Q: What does HSE06 give for V5O6 (#15)?
A: The computed least direct gap is 1.32 eV, the density is 5.17 g/cm³ and the energy above competing phases is 7 meV/atom.

Task: estimate the r2SCAN+rVV10 result for SnNbS2 (P63/mmc).
Answer: volume 20.8 Å³ per atom
As measured, SnNbS2 (P63/mmc) has a volume of 20.78 Å³/atom (diffraction).

Task: estimate the r2SCAN+rVV10 result for ZrSeS (P-31m).
Answer: formation energy -1.68 eV per atom

Q: What does r2SCAN+rVV10 give for Zr6Mo12O47Te (#8)?
A: The formation energy is -2.47 eV per atom.